First-principles data

We ran DFT-r2SCAN on Hf3C2O (P-3m1) and found that its modulus of rigidity is 138 GPa and its modulus of elasticity is 343 GPa.

We ran DFT-r2SCAN on Al2CTe (Pna21) and found that its modulus of rigidity is 59 GPa and its modulus of elasticity is 147 GPa.

We ran the Bethe-Salpeter equation for an X-ray absorption spectrum (on r2SCAN's bands) on (NO)2(B2F7)(BF4) (C2) and found that its BSE-calculated cross-section σ at the first peak of the oxygen K-edge NEXAFS spectrum is 9.04 Mb.

We ran a learned potential, harmonic, on a structure that the potential relaxed and DFT didn't on NaPd3Cd4Tl (P6/mmm) (element: Na) and found that its lowest Γ-point optical phonon frequency from a machine-learned potential (negative if imaginary) is 33 1/cm, its maximum phonon frequency at Γ from a machine-learned interatomic potential (no NAC) is 237 1/cm, its phonon ω_min over cell-doubling q (ML potential, < 0 if imaginary) is 8 1/cm, its largest imaginary phonon frequency from a machine-learning potential (given as negative, 0 if none) is 0 1/cm, its maximum phonon frequency (machine-learning potential) is 237 1/cm and its average phonon frequency from a machine-learning interatomic potential is 106 1/cm.

We ran r2SCAN+rVV10 on Ba3BiN (R-3m) and found that its mean atomic volume is 33.6 Å³ per atom.

When the (001) surface of LuAu2ScSe2S2 (Pmc21) is calculated with DFT-r2SCAN, the surface energy per unit area is 0.38 J m⁻².

When Zn2BeO3 (Imm2) is calculated with DFT-r2SCAN, the magnetic moment is 0.00 Bohr magnetons per atom.

We ran r2SCAN+rVV10 on Au6Sn7Si3P12 (R3) and found that its theoretical density is 6.99 g/cm³, its decomposition energy ΔEd (compound minus competing phases) is 41 meV/atom and its cohesive energy (E_coh) is 3.82 eV per atom.

We ran r2SCAN+rVV10 on Ba4ZnGaN4 (Cmmm) and found that its magnetic moment is 0.00 Bohr magnetons per atom.

We ran DFT-HSE06 on BiCd2BF4 (I-42d) and found that its magnetic moment is 0.00 Bohr magnetons per atom.

In experiments on Ni2SiO4 (orthorhombic, Pnma), the refractive index is 1.987 (at 589 nm, middle principal value). We ran HSE06, on the structure from r2SCAN+U, of the electrons alone, at long wavelengths on nickel orthosilicate spinel and found that its n_max − n_min is 0.000 and its refractive index is 1.950.

We ran r2SCAN+rVV10 on Cu7Ni2Te12 (P-31m) and found that its bulk elastic modulus is 41 GPa.

We ran DFT-r2SCAN on Bi2InO6 (P42/mnm) and found that its polarization-dependent reflectance difference (633 nm) is 1 points, its imaginary part of the interband dielectric function averaged over 800–2500 nm is 1.4, its average 700–1350 nm optical absorption per particle volume for a small spherical nanoparticle in water is 11.7 μm² per μm³ and its average 400–700 nm optical absorption per particle volume for a small spherical nanoparticle in water is 5.4 μm² per μm³.

When MgMnS2 (P-4m2) (temperature: 300) is calculated with Boltzmann equation in the hybrid HSE06, the mean frequency-normalised phonon linewidth at 300 K from HSE06 Boltzmann transport is 0.93 % and the proportion of lattice thermal conductivity due to interband phonon tunnelling at 300 K (Boltzmann transport, HSE06) is 0.46 %.

When MgTe (P63mc) is measured, the volume is 32.42 Å³/atom (diffraction). When wurtzite magnesium telluride (P63mc) is calculated with HSE06+D3, the mean atomic volume is 32.0 Å³ per atom.

We ran DFT-r2SCAN on Hf4TiSn3O16 (P2) and found that its decomposition energy ΔEd (compound minus competing phases) is 39 meV/atom.